Simulation summary

Q: What does PBE+D3(BJ) give for K2FBr (space group No. 38) (at 8 GPa)?
A: The volume is 22 Å³ per atom.

Q: What does SCAN give for In2Al2GaSb5 (space group No. 5) (remark: doubtful: it includes the strain energy of another functional's geometry)?
A: The formation energy is -0.2 eV per atom.

Q: What does PET-OMAD-S+D3(BJ) (machine-learned potential) give for W2Mo2S7Se (space group Pm)?
A: The bulk modulus is 79 GPa.

Task: estimate the LAK result for Ti3Cu (space group No. 223) (on the lattice of Ti3Au) (remark: doubtful: the average over energy may be far from the value at the Fermi level itself, and can even change the other way).
Answer: density of states within about 0.2 eV of the Fermi level 1.246 states/eV per atom

Task: estimate the HSE06@PBE result for a two-dimensional crystal of Ga2SbAsSe3Te3 (remark: doubtful).
Answer: electron affinity 4.9 eV

Task: estimate the PET-OMat-S (machine-learned potential) result for CoCuAl3 (space group P3m1) (remark: without LO-TO splitting).
Answer: highest zone-center phonon 369 cm⁻¹

Q: What does LDA give for ordered SnS1.25Se0.75 (space group No. 156) (-3% biaxial strain in the (0001) plane) (remark: doubtful: the gap is so narrow that the bands may be crossed or inverted)?
A: The calculated smallest direct gap is 0.638 eV.
When unstrained SnS1.25Se0.75 (alloy, P-3m1) is measured, the optical gap is 1.71 eV (300 K, piezoreflectance).

Task: estimate the SevenNet-0 (machine-learned potential) result for ordered Cd0.5Zn0.5O (space group No. 166).
Answer: shear modulus (Hill average) 34.45 GPa, Young's modulus (Hill average) 96.27 GPa, energy relative to the R3m structure 46.15 meV/atom, Poisson's ratio (Hill average) 0.397, longitudinal speed of sound in a polycrystal 5.257 km/s and transverse speed of sound in a polycrystal 2.170 km/s

Task: estimate the SevenNet-l3i5 (machine-learned potential) result for AgHgAsTe3 (space group No. 9).
Answer: volume 33 Å³ per atom

Task: estimate the LDA result for YAlO3 (yttrium monoaluminate) (space group No. 155) (-1% uniaxial strain along [0001]) (remark: doubtful).
Answer: hole mass (harmonic mean over directions) 1.703 m_e

Task: estimate the rigid-ion Morse (force field) result for SnGe2SiO8 (space group P2/m) (-0.5% biaxial strain in the (001) plane).
Answer: energy relative to the unstrained cell 0.685 meV/atom and mean in-plane stress, positive in tension -2.256 GPa

Q: What does PET-MAD-S 1.6 (machine-learned potential) give for ordered Mg0.4Zn0.6O (space group No. 160) (-2.25% biaxial strain in the (11-20) plane, other dimensions held)?
A: The energy relative to the unstrained cell is 12.16 meV/atom and the mean in-plane stress, positive in tension is -7.584 GPa.

Q: What does PBEsol give for AlCo2 (space group No. 227)?
A: The volume is 12 Å³ per atom.

Q: What does vdW-DF-C09 give for a two-dimensional crystal of GeSc2Se4 (+1.5% biaxial strain in its plane) (remark: doubtful)?
A: The electron affinity is 4.9 eV.

Task: estimate the PBEsol result for Cs2AgSbBr6 (space group Fm-3m) (on the lattice of Cs2AgSbCl6).
Answer: lowest optical phonon at the zone centre (negative if imaginary) -25.81 cm⁻¹, mean electronic relative permittivity 7.140, long-wavelength refractive index (mean over directions) 2.672 and birefringence (extraordinary less ordinary index) 0.000

Q: What does r²SCAN give for Ni3In2Sb2 (space group No. 12) (+1.5% biaxial strain in the (001) plane)?
A: The lattice constant a is 12.55 Å, the lattice constant b is 4.165 Å, the lattice constant c is 5.009 Å, the density is 8.406 g/cm³, the mean distance to the nearest neighbour is 2.565 Å and the shortest distance from Ni to its first shell of neighbours is 2.505 Å.

Q: What does AM05 give for rock-salt hafnium monocarbide (space group No. 225) (+1% uniaxial strain along [001])?
A: The calculated band gap is 0.0 eV.

Q: What does LDA give for BaSb2 (space group P6/mmm)?
A: The formation energy is -0.7 eV per atom.

Q: What does PBE give for a two-dimensional crystal of ordered SnSe0.5S1.5 (+3% biaxial strain in its plane)?
A: The lowest optical phonon at the zone centre (negative if imaginary) is 65.09 cm⁻¹.

Task: estimate the PBE result for SrMgSeTe (space group R3m).
Answer: density 4.583 g/cm³, mean distance to the nearest neighbour 2.975 Å, lattice constant a 4.334 Å, lattice constant c 21.28 Å and mean distance from the Sr site to its 6 nearest neighbours 3.207 Å

Task: estimate the PET-OMAD-S (machine-learned potential) result for ScInO3 (space group No. 161) (-4.5% biaxial strain in the (0001) plane).
Answer: volume 12 Å³ per atom

Q: What does PET-OMat-S+D3(BJ) (machine-learned potential) give for In2Ga4AlP7 (space group No. 44)?
A: The elastic Debye temperature is 380.2 K.

Q: What does PBE+D3(BJ) give for ZrSnSSe3 (space group No. 156)?
A: The volume is 24 Å³ per atom.

Task: estimate the PBE+D3(BJ) result for SbB7P8 (space group No. 187).
Answer: volume 16 Å³ per atom

Task: estimate the PET-MAD-S 1.6 (machine-learned potential) result for PtPdTe2Se2 (space group No. 156) (+3% uniaxial strain along [11-20]).
Answer: volume 23 Å³ per atom

Q: What does rigid-ion Morse (force field) give for MgSiO3 (space group R32)?
A: The volume is 9 Å³ per atom.
Experiment gives MgSiO3 (Pbca) a volume of 10.41 Å³/atom (diffraction).

Q: What does PBE+D3 give for Zn2STe (space group P-4m2)?
A: The shear modulus (Hill average) is 26.88 GPa, the Young's modulus (Hill average) is 70.18 GPa, the elastic constant C11 is 104.7 GPa, the elastic constant C12 is 27.89 GPa and the elastic constant C13 is 49.04 GPa.

Task: estimate the r²SCAN result for Hf2ZrTiS8 (space group No. 25) (at 4.5 GPa).
Answer: electron effective mass 0.22 electron masses

Q: What does PBEsol give for MgO (magnesia) (space group No. 136)?
A: The density is 2.697 g/cm³, the mean distance to the nearest neighbour is 1.954 Å, the lattice constant a is 5.506 Å, the lattice constant c is 3.275 Å and the mean distance from the Mg site to its 4 nearest neighbours is 1.976 Å.
Experiment gives MgO (magnesia, Fm-3m) a density of 3.58 g/cm³.

Task: estimate the PBE result for C (space group Fd-3m) (+3.6% biaxial strain in the (001) plane, other dimensions held) (remark: without LO-TO splitting).
Answer: highest zone-center phonon 1238 cm⁻¹
Measurements on unstrained C (diamond, Fd-3m) find a highest zone-centre phonon of 1331 cm⁻¹ (Raman).

Q: What does optB88-vdW+U give for PbZnI4 (space group No. 156)?
A: The electron effective mass is 0.46 electron masses.

Task: estimate the PBE result for Sc2Ni2N3Cl3 (space group No. 187).
Answer: density 3.873 g/cm³, mean distance to the nearest neighbour 2.149 Å, lattice constant a 3.548 Å, lattice constant c 13.98 Å and mean distance from the Ni site to its first shell of neighbours 2.045 Å